First-principles data

DFT (r2SCAN) predicts that ordered Mo0.75W0.25O3 (space group P4, no. 75) has an electron effective mass of 0.25 m_e.
DFT (PBEsol) predicts that CaAg2SiS3Se (space group P1, no. 1) (remark: doubtful: the gap is so narrow that the bands may be inverted) has a hole mass (harmonic mean over directions) of 0.335 m_e.
PET-OMAD-S (machine-learned potential) gives InAlS3 (space group R32, no. 155) a volume of 19 Å³/atom.
TM predicts that CaSc2Pd3 (space group P4/mmm) has a formation energy of -0.7 eV/atom.
PET-OMat-S (machine-learned potential) gives Ca2ScS3 (space group P-3m1) a formation energy of -2.0 eV/atom.
DFT (r2SCAN) gives Cs2MoOBr5 (space group I4mm, no. 107) (on the lattice of Cs2MoOCl5) a largest spin moment on one atom of 0.471 μB.
DFT (r2SCAN) predicts that Rh2Al3 (space group I4/mmm, no. 139) has a volume of 14 Å³/atom.
PET-OMAD-S (machine-learned potential) predicts that WNi4 (space group I4/m, no. 87) (-1.2% uniaxial strain along [110]) has a volume of 11 Å³/atom. In the lab, unstrained WNi4 (I4/m) shows a volume of 11.67 Å³/atom (diffraction).
DFT (PBEsol) gives ZnGePAs (space group Cc, no. 9) a calculated band gap of 0.8 eV.
PBE0 gives MgCd2HgTe4 (space group Pm, no. 6) (at 4 GPa) a lowest optical phonon at the zone centre (negative if imaginary) of 16.36 cm⁻¹.
DFT (PBEsol) gives LaSF (space group P63/mmc, no. 194) a calculated band gap of 1.8 eV. As measured, LaSF (tetragonal, PbFCl type, P4/nmm) has an optical gap of 3.0 eV (diffuse reflectance).
TASK predicts that LaBiGa2O6 (space group Imm2, no. 44) (on the lattice of LaBiAl2O6) has a calculated band gap of 4.1 eV.
optB86b-vdW predicts that Y3AuNiCuAl3 (space group P-6, no. 174) has a volume of 19 Å³/atom.
DFT (PBEsol) gives Y2LiSn (space group P4/mmm, no. 123) a density of states within about 0.2 eV of the Fermi level of 0.811 states/eV per atom, a mean Fermi velocity of 3.101 10⁵ m/s, a shear modulus (Hill average) of 33.12 GPa, a Young's modulus (Hill average) of 82.33 GPa, an elastic constant C11 of 96.59 GPa and an elastic constant C12 of 18.78 GPa.
HISS gives NiAs-type TiSe (remark: doubtful: the run may have ended in a false, metastable or unconverged electronic or spin state) a density of states within about 0.2 eV of the Fermi level of 0.340 states/eV per atom and a mean Fermi velocity of 2.973 10⁵ m/s.
LAK gives Hf2Ru3Ni (space group R-3m) (remark: doubtful: it includes the strain energy of another functional's geometry) a formation energy of -0.4 eV/atom.